Er2NiAs2 (P63/mmc): calculated and measured properties

Lattice constant a
- calculated, GGA-PBE: 4.077 Å
- lab: 4.083 Å (powder, X-ray diffraction)

Lattice constant c
- calculated, GGA-PBE: 14.08 Å
- lab: 13.724 Å (powder, X-ray diffraction)